Calculated properties

[SevenNet-0+D3(BJ) (machine-learned potential)] SnO2 (P3221): volume = 15.8 Å³/atom; vs expt.: SnO2 (P42/mnm): volume = 11.92 Å³/atom (diffraction)